Calculated properties

According to TM, Sb2S5 (Fdd2, no. 43) (remark: doubtful: it relaxed to a cell whose proportions differ from the given one's by over 8%) has a calculated band-gap energy of 2.2 eV.
At the GW (G0W0@r2SCAN) level, KGeSb (P3m1) shows a calculated band-gap energy of 0.7 eV.
At the GW (G0W0@HSE06) level, wurtzite BP shows a calculated band-gap energy of 2.0 eV. In experiments on BP (F-43m), the band gap is 2.0 eV (298 K).
At the DFT (PBEsol) level, sanmartinite (ZnWO4) (-2% uniaxial strain parallel to [010]) shows a calculated band-gap energy of 2.9 eV.
According to WC, AgNi (Pm-3m, no. 221) has a calculated band-gap energy of 0.0 eV.
At the evGW0@PBEsol level, CdZn2Se3 (Cc) shows a calculated band-gap energy of 1.9 eV.
According to HSE12s+SOC, TiNb2CN2 (Amm2, no. 38) has a calculated band-gap energy of 0.0 eV.
At the hybrid DFT (HSE06) level, rutile PbO2 shows a calculated band-gap energy of 0.4 eV. In experiments on PbO2 (P42/mnm), the optical gap is 1.7 eV (β).
According to r2SCAN0, wurtzite InP (P6_3mc, no. 186) ((10-10)-plane biaxial strain: -1.5%) has a calculated band-gap energy of 2.4 eV. Experimentally, InP (P63mc) has a band gap of 1.42 eV (nanostructure, 300 K, photoluminescence).
At the hybrid DFT (HSE06) level, Y2RuCo3 (R-3m, no. 166) shows a calculated band-gap energy of 0.0 eV.
At the DFT (r2SCAN) level, Ti5Al2 (C2/m, no. 12) (under 12 GPa) shows a calculated band-gap energy of 0.0 eV.
According to HISS, La2PtCuC (P4/mmm, no. 123) has a calculated band-gap energy of 0.0 eV.
According to TASK, ScAgSe2 (P2/m, no. 10) has a calculated band-gap energy of 1.8 eV.
At the hybrid DFT (HSE06) level, LaMoN3 (Pmc2_1, no. 26) shows a calculated band-gap energy of 2.1 eV.
At the hybrid DFT (HSE06) level, Li2BaCaSb2 (P-3m1) shows a calculated band-gap energy of 0.9 eV.
At the revTPSS level, rutile-type RuO2 (applied [110]–[001] shear of +1.8%) shows a calculated band-gap energy of 0.0 eV. Experimentally, unstrained RuO2 (rutile, P42/mnm) has a band gap of 0 eV (metallic, no gap).
At the vdW-DF-cx level, Cu2NiSnO4 (P2/m, no. 10) shows a calculated band-gap energy of 0.2 eV.
According to PBEsol+DMFT, RuPtO4 (Cmmm) (at 4 GPa) has a calculated band-gap energy of 0.0 eV.
At the evGW@r2SCAN level, ordered Mg0.25Zn0.75S0.25Te0.75 (Pm, no. 6) shows a calculated band-gap energy of 2.0 eV.
At the hybrid DFT (HSE06) level, LiHfNO (Pmmn, no. 59) shows a calculated band-gap energy of 3.1 eV.
According to BEEF-vdW, Ga3ScO6 (R-3, no. 148) has a calculated band-gap energy of 2.4 eV.
According to DFT (r2SCAN), WTa3 (Immm, no. 71) has a calculated band-gap energy of 0.0 eV.
According to DD-r2SCANH+SOC, ordered Rb0.5K0.5Sr0.25Ca0.75Sb (Fmm2, no. 42) has a calculated band-gap energy of 2.6 eV.
According to DFT (r2SCAN), Zn2SiO4 (I-42m, no. 121) (+1% uniaxial strain parallel to [001]) has a calculated band-gap energy of 3.3 eV. In the lab, unstrained Zn2SiO4 (willemite, R-3) shows a band gap of 5.4 eV.